{"formula": "Ge1 Mg1 O6 Sc2", "sg": "#187", "xc": "HSE06 hybrid DFT", "calculated smallest direct gap [eV]": 3.053}
{"formula": "InGaN2", "sg": "P-3m1", "case": "on the lattice of InAlN2", "measured": "In0.5Ga0.5N (alloy, wurtzite, P63mc): band gap = 1.75 eV (film, 295 K, optical absorption)", "xc": "OFR2", "calculated smallest direct gap [eV]": 0.917}